Computed values

[MACE-MPA-0 (machine-learned potential)] trigonal BaSr2Sn3O9 (P-3m1, trigonal): shear modulus (Hill average) = 80.00 GPa, Young's modulus (Hill average) = 200.8 GPa, highest zone-centre vibration of the computed cell = 735.1 cm⁻¹
[PET-OMAD-S+D3(BJ) (machine-learned potential)] orthorhombic ordered Ga0.75Al0.25N (Pmc21, orthorhombic): volume = 11.0 Å³/atom
[SevenNet-0+D3(BJ) (machine-learned potential)] titania(B) (C2/m, monoclinic), (100) slab, 11.8 Å film: surface energy = 0.96 J/m2; vs observed: TiO2 (rutile, P42/mnm): mean surface energy 2.2 J/m² (surface enthalpy)
[PBE] rhombohedral GeBi2S2Te2 (R3m, rhombohedral), 2D sheet, 1 layer (remark: doubtful): electron affinity = 5.22 eV
[LDA] monoclinic ordered Zr0.25Ti0.75Si (Pm, monoclinic), Hf replacing Zr, 1 in 4: substitution energy = 0.15 eV
[HSE06] CsGaS2-mC16: calculated band gap = 4.12 eV
[EAM (force field)] cubic CuAl3(111) surface (Pm-3m, cubic), 9.0 Å film: surface energy = 1.09 J/m2
[PBEsol] ScAlN2, (11-20) film, about 9 Å thick ({110} on the underlying cubic axes), with In for the outermost Al: ionization energy = 3.82 eV
[PBE] fluorite-type cobalt disilicide (Fm-3m, cubic): density of states within about 0.4 eV of the Fermi level = 0.355 states/eV per atom
[HSE06@PBE] rhombohedral cadmium(II) chloride (CdCl2) (R-3m, rhombohedral), 2D sheet, 5 layers: calculated band gap = 4.91 eV; vs observed: bulk CdCl2 (R-3m): band gap 6.4 eV (single crystal, near-normal-incidence reflectance)
[LDA] ScSbSe2Te (R3m), sheet, 1 layer (remark: doubtful): electron affinity = 4.20 eV
[PBEsol] CaAlSi, film, in (11-20) orientation,, about 10 Å thick (on the ordered crystal's own axes), with Cd for the outermost Ca: work function = 4.66 eV